Calculations on the (110) Sn7S2Se5 surface (#12) (8.1 Å thick film) with HSE06@PBE yield an electron affinity (EA) of 3.8 eV.
With optB88-vdW, we obtain for the (010) surface of Cd2SnO4 (Pbam) (10.1 Å film) an electron affinity (EA) of 5.5 eV.
Calculations on a 2D form of MgZnCl4 (#12) (1 monolayer) with DFT (LDA) yield an electron affinity (EA) of 3.8 eV.
With DFT-PBEsol, we obtain for a sheet of BN an electron affinity (EA) of 1.2 eV.
Calculations on the (11-20) surface of Al2NP (R3m) (6.9 Å film) with PBE+D3 yield an electron affinity (EA) of 3.9 eV.
Experimentally, the (110) surface of GaP (F-43m) has an electron affinity of 3.74 eV ((110) face, photoemission ionisation energy less the band gap). With HSE06@PBE, we obtain for the (110) 3C-GaP surface (5.8 Å thick film) an electron affinity (EA) of 4.8 eV.
Calculations on the (110) rutile GeO2 surface (9.4 Å thick film) with DFT-PBEsol yield an electron affinity (EA) of 6.3 eV.
As measured, InN (P63mc) has an electron affinity of 5.8 eV. With HSE06+D3(BJ), we obtain for the (11-20) wurtzite InN surface (7.1 Å thick film) an electron affinity (EA) of 4.7 eV.